DFT results

In the lab, HfCl4 (P2/c) shows a volume of 27.35 Å³/atom (diffraction). We ran PBE+D3(BJ) on HfCl4 in P2/c and found that its atomic volume is 27.3 A^3/atom.

When an atomically thin sheet of Hf₂S₂SeTe is calculated with PBE, the conduction band minimum below the vacuum level is 4.82 eV.

When TiSn₃S₄Se₄ in Cm is calculated with r²SCAN, the formation enthalpy is -0.65 eV atom⁻¹.

We ran RPBE on ZrTiN₂ in P4/mmm and found that its total density of states (TDOS) at E_F is 0.439 states/eV per atom and its average Fermi velocity is 7.097 10⁵ m/s.

When MgZn₂O₃ in Cmc2₁ is calculated with PBEsol, the longest Zn–neighbour distance in the first coordination sphere is 1.986 Å.

Experimentally, LaAlO3 (perovskite, R-3c) has a formation enthalpy of -1801.6 kJ/mol (298 K). When LaAlO3 in I4/mcm is calculated with optB88-vdW, the formation enthalpy is -3.67 eV atom⁻¹.

We ran SevenNet-l3i5 (machine-learned potential) on SrMg₄Hf in P6̄m2 (remark: without LO-TO splitting) and found that its highest-frequency Γ mode without LO–TO splitting is 324 1/cm.

When an atomically thin sheet of SbNbC₂ (+2.4% in-plane uniaxial strain perpendicular to the shortest lattice vector) is calculated with PBE, the hole eff. mass (directional harmonic avg.) is 0.673 m_0.

When Ge2Si3O10 in C2 (+1% biaxial strain in the (001) plane) is calculated with MACE-MPA-0 (machine-learned potential), the total energy per atom referenced to zero strain is 1.106 meV per atom and the mean biaxial stress (tension positive) is 0.807 GPa.

We ran EAM (force field) on CoPt₃Ni₂ in C2/m and found that its Hill shear modulus is 61.08 GPa, its VRH-averaged elastic modulus E is 167.6 GPa, its ν (Hill average) is 0.372, its isotropic aggregate V_P is 4.257 km/s, its isotropic aggregate V_S is 1.922 km/s and its elastic-constant Debye temperature T_D is 276.2 K.

We ran PBE+U on CaNi₂Pb₂O₇ in Cmc2₁ and found that its formation enthalpy is -1.60 eV atom⁻¹.

When SiO2 (P3221) is measured, the volume is 12.56 Å³/atom (diffraction). When α-quartz SiO₂ is calculated with PBEsol, the atomic volume is 12.8 A^3/atom.

When V3MoO6 in R3 (+2.4% biaxial strain in the (0001) plane) is calculated with PET-OMat-S (machine-learned potential), the total energy per atom referenced to zero strain is 11.04 meV per atom and the mean biaxial stress (tension positive) is 6.642 GPa.

We ran rSCAN on AlB2-type YB₂ (uniaxially strained by -1.5% along [11̄00]) and found that its average DOS within approximately ±0.2 eV of the Fermi level is 0.289 states/eV per atom, its average Fermi velocity is 6.562 10⁵ m/s, its total energy per atom referenced to zero strain is 3.209 meV per atom and its uniaxial stress σ (positive in tension) is -5.614 GPa.

We ran EAM (force field) on sigma-Ta2Al in P42/mnm (at 2.5 GPa) and found that its atomic volume is 17.8 A^3/atom.

We ran rSCAN on Hf₂SiN₄ in Fd3̄m and found that its atomic volume is 11.5 A^3/atom.

In the lab, GeTe (R3m) shows a highest zone-centre phonon of 123 cm⁻¹ (Raman). When alpha-GeTe in R3m is calculated with PBE (remark: without LO-TO splitting), the highest-frequency Γ mode without LO–TO splitting is 137 1/cm.

We ran PBE on InGa₃O₆ in R32 and found that its energy difference ΔE with respect to the R3 ordered configuration is 0.533 meV per atom.

When Ge5SiN8 in R-3m (+2.25% biaxial strain in the (11-20) plane) is calculated with PBE, the ε_⊥ (normal to the (112̄0) plane) is -0.789 %.

When K in Im-3m is calculated with PBE, the average DOS within approximately ±0.2 eV of the Fermi level is 0.749 states/eV per atom and the average Fermi velocity is 8.261 10⁵ m/s.

When BaSrBi6 in P4/mmm is calculated with MS2 (remark: doubtful), the average DOS within approximately ±0.2 eV of the Fermi level is 0.543 states/eV per atom.

When Al₃AsSe₃ in R3m is calculated with PBEsol, the formation enthalpy is -0.06 eV atom⁻¹.

When CoRu in R3̄m is calculated with MACE-MPA-0 (machine-learned potential), the atomic volume is 12.6 A^3/atom.

When Sc₄Fe₂InAl in Pmmm (biaxially strained by +1.2% in the (010) plane) is calculated with PBE, the length of lattice vector a is 3.256 Å, the unit-cell edge length b is 6.384 Å, the lattice constant c is 7.086 Å, the D_calc is 4.886 g/cc, the mean nearest-neighbour distance is 2.801 Å and the shortest Fe nearest-neighbour distance is 2.707 Å.

We ran PBE+D3(BJ) on ZrS₂ in P3̄m1 (biaxially strained by -1% in the (0001) plane) and found that its hole eff. mass (directional harmonic avg.) is 0.602 m_0, its total energy per atom referenced to zero strain is 2.339 meV per atom and its mean biaxial stress (tension positive) is -1.668 GPa.

We ran TPSS on PbSb₂Te₄ in I4̄m2 and found that its theoretical electronic band gap is 0.00 eV.

When IrRh₂Al₃ in C2/m (biaxially strained by -1.2% in the (001) plane) is calculated with PET-OMat-S (machine-learned potential), the total energy per atom referenced to zero strain is 4.721 meV per atom and the mean biaxial stress (tension positive) is -4.777 GPa.

We ran PBE on CdZn₂S₃ in P3m1 (under uniaxial strain of -3.6% in the [11̄00] direction, other dimensions fixed) and found that its electron effective mass is 0.16 m_0.

We ran PBEsol+D3(BJ) on PbSi₅Ge₄C₂ in Cm (biaxially strained by +1.5% in the (001) plane) and found that its average DOS within approximately ±0.4 eV of the Fermi level is 0.127 states/eV per atom.

When MnPdSb (F-43m) is measured, the ordered moment is 3.95 μB (for Mn, XMCD sum rules). When half-Heusler MnPdSb is calculated with revPBE, the average DOS within approximately ±0.2 eV of the Fermi level is 0.310 states/eV per atom, the average Fermi velocity is 7.556 10⁵ m/s, the spin polarization ratio near the Fermi energy is 45.63 % and the largest single-site spin moment (m_max) is 3.925 μB.

When BaSrTi₂O₆ in Amm2 is calculated with PBEsol, the atomic volume is 12.3 A^3/atom.

We ran r²SCAN on LaCu₂Sn₂ in P4/nmm (uniaxially strained by +4.5% along [001]) and found that its total energy per atom referenced to zero strain is 10.43 meV per atom and its uniaxial stress σ (positive in tension) is 3.625 GPa.